cubic Ca2AgIn (space group Fm-3m, cubic); HSE06; electronic density of states near the Fermi level (within about 0.2 eV): 0.514 states/eV per atom; average electron speed at the Fermi level: 8.010 10⁵ m/s; VRH shear modulus G: 18.57 GPa; VRH-averaged elastic modulus E: 47.55 GPa; c11: 46.56 GPa; c12: 30.89 GPa
monoclinic Sr2V2O7 (space group C2/m, monoclinic); r2SCAN; hole effective mass (harmonic mean over directions): 2.931 m_0
tetragonal RuRhGa2 (space group P4/mmm, tetragonal); PBEsol; electronic density of states near the Fermi level (within about 0.2 eV): 0.369 states/eV per atom; average electron speed at the Fermi level: 5.886 10⁵ m/s; VRH shear modulus G: 100.7 GPa; VRH-averaged elastic modulus E: 262.4 GPa; c11: 356.1 GPa; c12: 150.1 GPa
cubic Mo3In (space group Pm-3n, cubic); r²SCAN+SOC; calculated band gap: 0.0 eV
cubic MgLu3O (space group Pm-3m, cubic), biaxial ε_∥ = +2%, (111) plane; LDA; electronic density of states near the Fermi level (within about 0.2 eV): 0.587 states/eV per atom
Zn2Ga2O5 (space group R3m); PBEsol; ΔE_f: -1.7 eV per atom
orthorhombic KInS (space group Pnma, orthorhombic); r2SCAN; ΔE_f: -0.7 eV per atom
Li3P (space group Pm-3n); PBEsol; calculated band gap: 1.0 eV
monoclinic In4N2PSb (space group Cm, monoclinic); SevenNet-l3i5 (machine-learned potential) (remark: without LO-TO splitting); maximum zone-center phonon frequency (no LO-TO splitting): 401 cm⁻¹
orthorhombic CsK2LiCl4 (space group Cmmm, orthorhombic); MACE-MPA-0 (machine-learned potential); ΔE_f: -2.0 eV per atom
hexagonal ZrWGe (space group P-62m, hexagonal); rev-vdW-DF2; electronic density of states near the Fermi level (within about 0.2 eV): 1.072 states/eV per atom
cubic YScCuAg (space group F-43m, cubic); r2SCAN; electronic density of states near the Fermi level (within about 0.2 eV): 0.620 states/eV per atom; average electron speed at the Fermi level: 4.977 10⁵ m/s; isotropically averaged Drude plasma energy: 4.853 eV; ⟨ρλ⟩ (orientational average): 11.85 10⁻¹⁶ Ω m²
monoclinic Hf3Zr3As3PN2 (space group Cm, monoclinic); r2SCAN; atomic volume: 17 A^3/atom
rhombohedral Y2OSeF2 (space group R-3m, rhombohedral); HSE06; calculated band gap: 3.7 eV
trigonal ordered ZnS0.5Te0.5 (space group P3m1, trigonal), biaxial ε_∥ = +2.4%, (11-20) plane; PET-OMat-S (machine-learned potential); min. optical phonon freq. at Γ (imag. as negative): 27.94 cm⁻¹
rhombohedral NiMoO3 (space group R-3, rhombohedral), biaxial ε_∥ = +2%, (0001) plane; PET-OMat-S (machine-learned potential) (remark: doubtful: it relaxed to a cell whose proportions differ from the given one's by over 8%; without LO-TO splitting); maximum zone-center phonon frequency (no LO-TO splitting): 593 cm⁻¹
tetragonal YTe (space group P4/nmm, tetragonal); CHGNet 0.3.0 (machine-learned potential) (remark: doubtful); atomic volume: 29 A^3/atom; vs observed: YTe (Fm-3m): volume 28.57 Å³/atom (diffraction)
tetragonal V2Mn3 (space group I4/mmm, tetragonal); PET-OMat-S (machine-learned potential) (remark: without LO-TO splitting); maximum zone-center phonon frequency (no LO-TO splitting): 316 cm⁻¹
rhombohedral ZnCrO3 (space group R-3, rhombohedral); r2SCAN; electronic density of states near the Fermi level (within about 0.2 eV): 0.568 states/eV per atom; spin polarization P close to the Fermi level: 100 %; largest atomic spin magnetic moment: 1.939 μ_B
Heusler TaRu2Al; SCAN; ΔE_f: -0.9 eV per atom
rhombohedral Mg2Hg3Se3Te2 (space group R3m, rhombohedral), biaxial ε_∥ = -3%, (0001) plane; PBEsol; energy difference ΔE with respect to the unstrained lattice: 13.18 meV/atom; direction-averaged in-plane stress σ_ip (positive for tension): -2.358 GPa
VInAsF6 (space group P3), on the lattice of VInSbF6; r2SCAN; largest atomic spin magnetic moment: 2.343 μ_B
tetragonal RuPt2CuAl2 (space group P-4m2, tetragonal); PET-MAD-S 1.6 (machine-learned potential); ΔE_f: -0.3 eV per atom
wurtzite ZnS (space group P63mc), +2% biaxial strain in the (10-10) plane; r2SCAN; atomic volume: 20 A^3/atom; vs observed: unstrained ZnS (P63mc): volume 19.81 Å³/atom (diffraction)